Computed values

At the PET-MAD-S 1.6 (machine-learned potential) level, W8Ta2Nb (C2/m, No. 12) shows a volume of 16.5 Å³/atom.
According to r2SCAN+rVV10, manganese dibromide (MnBr2) (C2/m, No. 12) has a volume of 26.5 Å³/atom.
According to DFT (r2SCAN), Mn3Cu2Mg3 (Immm) has a volume of 16.2 Å³/atom.
At the PET-MAD-S 1.6+D3(BJ) (machine-learned potential) level, perfluoromethane (CF4) (Cmc2_1, No. 36) (under an applied pressure of 3 GPa) shows a volume of 10.4 Å³/atom. When CF4 (C2/c) at ambient pressure is measured, the volume is 13.28 Å³/atom (diffraction).
According to DFT (r2SCAN), Ga5N2PSb2 (R3m, No. 160) has a volume of 19.6 Å³/atom.
At the SevenNet-l3i5+D3(BJ) (machine-learned potential) level, AlGaPAs (Pmm2, No. 25) (under biaxial strain of +0.75% in the (100) plane) shows a volume of 21.6 Å³/atom.
At the DFT (PBEsol) level, Hf12Te3S (P1, No. 1) shows a volume of 20.7 Å³/atom.
At the DFT (PBEsol) level, Cd3S2Te (Immm) shows a volume of 22.2 Å³/atom.